* FrScS<sub>2</sub> (C2/c): r²SCAN density 3.72 g/cm³, energy above competing phases 90 meV/atom
* SrPd<sub>5</sub>Sb<sub>3</sub> (Cmcm), non-spin-polarized: r²SCAN density 8.55 g/cm³, cohesive energy 3.97 eV/atom, states at Fermi level 0.40 per eV per atom
* NaAcS<sub>2</sub> (I4<sub>1</sub>/amd): HSE06 computed least direct gap 3.75 eV, computed band gap with spin-orbit coupling 3.59 eV, density 4.68 g/cm³, energy above competing phases -35 meV/atom
* Cs2PbVCl6 (Fm-3m): PBE magnetic moment 0.00 μB/atom
* Fe<sub>6</sub>PtGa (P4/mmm): r²SCAN volume 12.7 Å³/atom
* K<sub>4</sub>MgZnSn<sub>2</sub> (C2/m): r²SCAN density 2.71 g/cm³, energy above competing phases -2 meV/atom, cohesive energy 1.89 eV/atom
* CdTi<sub>2</sub>SnO<sub>6</sub> (R-3): r²SCAN bulk modulus 40 GPa
* SrHSeI (P63mc): HSE06 computed band gap 4.38 eV
* TaCsTe3 (No. 194): r²SCAN density 6.19 g/cm³, cohesive energy 3.84 eV/atom, states at Fermi level 0.35 per eV per atom
* Li<sub>2</sub>TiCl<sub>5</sub> (P2/m): r²SCAN largest atomic moment 0.73 μB, magnetisation 0.00 T, lead of parallel spins over the best other order -11 meV per magnetic atom
* RbNaPdH<sub>2</sub> (P4/nmm): r²SCAN volume 19.1 Å³/atom
* CsIOCl<sub>2</sub> (Pba2): r2SCAN+rVV10 volume 29.9 Å³/atom
* bismuth manganese oxynitrate (P312): r2SCAN+U+rVV10 fit to orders, mean field mean-field Néel temperature by the fit to orders 19 K
* barium metaphosphate (P1): r²SCAN volume 15.2 Å³/atom [experiment: BaP2O6 (P212121): volume = 13.95 Å³/atom (293 K, diffraction)]
* lithium metaborate (Cmc2<sub>1</sub>): PBEsol computed least direct gap 5.13 eV [experiment: LiBO2 (P21/c): optical gap = 7.56 eV (vacuum-UV transmission cutoff)]
* NbNiPt (I4mm): r²SCAN shear modulus 71.1 GPa, Young's modulus 194 GPa